Computed values

formula, space group, system, theory, volume [Å3/atom], observed
InTaO4, C2/m, +0.75% uniaxial strain along [010], PBEsol, 14.3, unstrained InTaO4 (P2/c): volume = 11.98 Å³/atom (diffraction)
Co3NiSi8 (cobalt nickel silicide), Pm-3m, +1.5% (110) biaxial strain, r2SCAN, 12.8, -
lithium hydrogen selenide (LiHSe), Cc, uniaxial strain ε = -1.6% along [001], HSE06, 18.2, -
intermetallic SrNiAuZn2, Cmcm, -, MACE-MPA-0 (machine-learned potential), 20.1, -